| Crystal | Space group | System | experiment | Theory | Remark | Result |
|---|---|---|---|---|---|---|
| CaTl2Si2 | P4mm | -0.5% biaxial strain in the (110) plane | - | PBEsol | - | volume 28.3 Å³ per atom |
| wurtzite BP | P63mc | - | BP (F-43m): volume = 11.68 Å³/atom (diffraction) | PET-MAD-S 1.6 (machine-learned potential) | - | volume 11.7 Å³ per atom |
| MnNBr | #65 | at 6 GPa | - | r²SCAN | - | density of states within about 0.2 eV of the Fermi level 0.239 states/eV per atom; spin polarisation near the Fermi level 95.25 %; largest spin moment on one atom 3.213 μB |
| ordered In0.5Ga0.5P0.5Sb0.5 | #160 | +1.5% uniaxial strain along [0001] | - | SevenNet-l3i5 (machine-learned potential) | - | volume 28.4 Å³ per atom |
| Mn3Al | I4/mmm | +2% biaxial strain in the (001) plane | - | r²SCAN | - | net moment 0.51 μB per atom |
| KScZr2O6 | Amm2 | - | - | PBEsol | - | volume 13.8 Å³ per atom |
| W2NbS3Se3 | - | ultrathin sheet | - | RPBE | - | density of states within about 0.2 eV of the Fermi level 0.386 states/eV per atom |
| SrSi2 | P6/mmm | - | SrSi2 (P4132): volume = 23.26 Å³/atom (diffraction) | r²SCAN | - | volume 22.9 Å³ per atom |
| ordered In0.5Ga1.5O3 | #146 | +1% biaxial strain in the (0001) plane | - | LDA | - | lattice constant a 5.141 Å; lattice constant c 13.44 Å; density 6.799 g/cm³; mean distance to the nearest neighbour 1.950 Å; shortest distance from O to its first shell of neighbours 1.924 Å; longest distance from O to its first shell of neighbours 2.255 Å |
| Sn3Hf4 | #191 | - | - | PBEsol | - | volume 21.4 Å³ per atom |
| ordered In0.5Ga0.5As0.5Sb0.5 | #156 | -1.2% biaxial strain in the (0001) plane | - | MACE-MPA-0 (machine-learned potential) | - | energy relative to the unstrained cell 2.560 meV/atom; mean in-plane stress, positive in tension -1.136 GPa |
| TiSi | #65 | - | - | PBEsol | - | volume 14.2 Å³ per atom |
| ordered MoSe0.5Te1.5 | #156 | -2.25% biaxial strain in the (0001) plane, other dimensions held | - | PET-OMAD-S+D3(BJ) (machine-learned potential) | - | energy relative to the unstrained cell 14.69 meV/atom; mean in-plane stress, positive in tension -5.071 GPa |
| AlGaScN3 | #156 | - | - | MS2 | doubtful: it includes the strain energy of another functional's geometry | energy of formation -1.10 eV per atom |
| ordered MoSe0.75Te1.25 | #6 | +2% uniaxial strain along [010] | - | rVV10 | - | lattice constant a 6.242 Å; lattice constant b 3.534 Å; lattice constant c 13.53 Å; density 7.005 g/cm³; mean distance to the nearest neighbour 2.701 Å; shortest distance from Te to its first shell of neighbours 2.738 Å |
| HfTaSi | #153 | - | - | PET-OMat-S (machine-learned potential) | - | elastic constant C44 64.39 GPa; Poisson's ratio (Hill average) 0.295; longitudinal speed of sound in a polycrystal 4.565 km/s; transverse speed of sound in a polycrystal 2.462 km/s; elastic Debye temperature 313.5 K |